DFT results

Task: estimate the MACE-MPA-0 (machine-learned potential) result for cesium aluminum sulfide (CsAlS2) [R-3m] (remark: without LO-TO splitting).
Answer: highest zone-center phonon 379 cm⁻¹

Task: estimate the PBEsol result for the Cr-Mn-Al compound CrMnAl [I4mm].
Answer: elastic constant C13 147.8 GPa, elastic constant C33 310.0 GPa, elastic constant C44 154.9 GPa, Poisson's ratio (Hill average) 0.230, longitudinal speed of sound in a polycrystal 7.948 km/s and transverse speed of sound in a polycrystal 4.707 km/s

Task: estimate the PET-OMat-S (machine-learned potential) result for SrCoPdO6 [P312].
Answer: lowest optical phonon at the zone centre (negative if imaginary) 111.1 cm⁻¹

Q: What does EAM (force field) give for the Ti-Ni-Cu compound TiNiCu2 [P4/nmm] (remark: doubtful: it relaxed to a cell whose proportions differ from the given one's by over 8%; without LO-TO splitting)?
A: The highest zone-center phonon is 262 cm⁻¹.

Q: What does GW (G0W0 from HSE06) give for Rb5AgO2Te [P4/mmm] (fixed Cs5AgO2Te cell)?
A: The theoretical smallest direct gap is 2.655 eV.

Q: What does r2SCAN give for Be2Mg3Se2Te3 [R3m]?
A: The volume is 26 Å³ per atom.

Task: estimate the PBEsol result for lead cadmium beryllium selenide (Pb2CdBeSe4) [P3m1].
Answer: electron effective mass 0.69 electron masses

Q: What does SCAN+rVV10 give for tungsten molybdenum chromium carbide (WMo2CrC4) [Imm2] (Imm2 ordering, 44% unlike pairs) (remark: doubtful: it includes the strain energy of another functional's geometry)?
A: The energy relative to the Amm2 order is -0.203 meV/atom.

Task: estimate the r²SCAN+SOC result for the Al-W-Mo compound Al3W3Mo2 [Cmm2].
Answer: density of states within about 0.2 eV of the Fermi level 0.408 states/eV per atom

Q: What does r2SCAN give for ZnCuSi2O6 [R3]?
A: The density is 5.223 g/cm³, the mean distance to the nearest neighbour is 1.812 Å, the lattice constant a is 4.741 Å, the lattice constant c is 13.77 Å and the mean distance from the Si site to its 6 nearest neighbours is 1.790 Å.

Task: estimate the PBEsol result for Ge2SnSiO8 [Pmmm].
Answer: formation energy -1.9 eV per atom

Q: What does rev-vdW-DF2 give for calcium lead iodide (Ca2PbI6) [P-31m]?
A: The elastic constant C33 is 18.25 GPa, the elastic constant C44 is 5.77 GPa and the Poisson's ratio (Hill average) is 0.274.

Task: estimate the r2SCAN result for antiperovskite tetramanganese nitride [Pm-3m].
Answer: volume 13 Å³ per atom
When Mn4N (Pm-3m) is measured, the volume is 11.57 Å³/atom (diffraction).

Task: estimate the r2SCAN result for SrMg2Sb2O8 [R-3] (+0.75% biaxial strain parallel to (0001)).
Answer: electron effective mass 0.38 electron masses

Q: What does PBEsol give for TiWO5 [Pmc21]?
A: The shear modulus (Hill average) is 15.56 GPa, the Young's modulus (Hill average) is 40.02 GPa, the Poisson's ratio (Hill average) is 0.286, the longitudinal speed of sound in a polycrystal is 3.340 km/s and the transverse speed of sound in a polycrystal is 1.828 km/s.

Q: What does PBEsol give for MgS (magnesium sulfide) [P63mc] (remark: without LO-TO splitting)?
A: The highest zone-center phonon is 411 cm⁻¹.
In the lab, MgS (Fm-3m) shows a highest zone-centre phonon of 240 cm⁻¹ (infrared spectroscopy).

Q: What does r2SCAN give for copper cadmium gallium sulfide (CuCdGaS3) [Cc] (P1 ordering, 71% unlike pairs) (remark: doubtful)?
A: The hole mass (harmonic mean over directions) is 0.413 m_e.

Q: What does r2SCAN give for NbCu7 [Fm-3m] (-0.8% biaxial strain in the (001) plane) (remark: doubtful)?
A: The magnetic moment is 0.2 μB per atom.

Task: estimate the PBEsol result for beta-NbPt3 (under 5 GPa).
Answer: volume 15 Å³ per atom
In the lab, NbPt3 (P21/m) at ambient pressure shows a volume of 15.35 Å³/atom (diffraction).

Task: estimate the PBEsol result for In3Ga5P6As2 [R3m] (remark: doubtful: the gap is so narrow that the bands may be inverted).
Answer: electron effective mass 0.07 electron masses

Task: estimate the GW (G0W0 from r²SCAN) result for GaBN2 [P3m1].
Answer: theoretical band gap 5.0 eV

Q: What does LDA give for magnesium molybdenum nitride (MgMoN2) [P63/mmc] (+3% biaxial strain parallel to (0001)) (remark: doubtful: the gap is so narrow that the bands may be inverted)?
A: The electron effective mass is 0.55 electron masses.

Q: What does PBEsol give for gold germanide (AuGe4) [P3121]?
A: The volume is 19 Å³ per atom.

Task: estimate the r2SCAN result for Ge6Se5Te [C2/m] (-2% biaxial strain in the (010) plane).
Answer: volume 23 Å³ per atom

Task: estimate the r2SCAN result for BaCuTe2 [P4/nmm].
Answer: lattice constant a 4.910 Å, lattice constant c 10.31 Å, density 6.092 g/cm³, mean distance to the nearest neighbour 2.837 Å, shortest distance from Cu to its first shell of neighbours 2.551 Å and longest distance from Cu to its first shell of neighbours 2.717 Å

Q: What does PET-OMat-S (machine-learned potential) give for Mo8Zn [I4/mmm]?
A: The lowest optical phonon at the zone centre (negative if imaginary) is 109.9 cm⁻¹.

Q: What does PBEsol give for Zr4TiCrN6 [C2/m]?
A: The formation energy is -1.5 eV per atom.

Task: estimate the HSE06 result for lead zinc oxide (PbZn2O3) [Immm].
Answer: transverse speed of sound in a polycrystal 2.430 km/s and elastic Debye temperature 348.6 K

Task: estimate the AM05 result for chromium vanadium zinc nitride (CrV2ZnN) [P4/mmm] (remark: doubtful).
Answer: largest spin moment on one atom 0.236 μB

Task: estimate the PET-MAD-S 1.6 (machine-learned potential) result for Zr5Si2C3 [R-3m].
Answer: bulk modulus 157 GPa

Task: estimate the WC result for Mg8SeTe7 [Fmm2] (+1.5% biaxial strain in the (100) plane, other dimensions held).
Answer: electron effective mass 0.17 electron masses

Q: What does LDA give for tantalum niobium nitride (TaNb4N5) [R-3m]?
A: The theoretical band gap is 0.0 eV.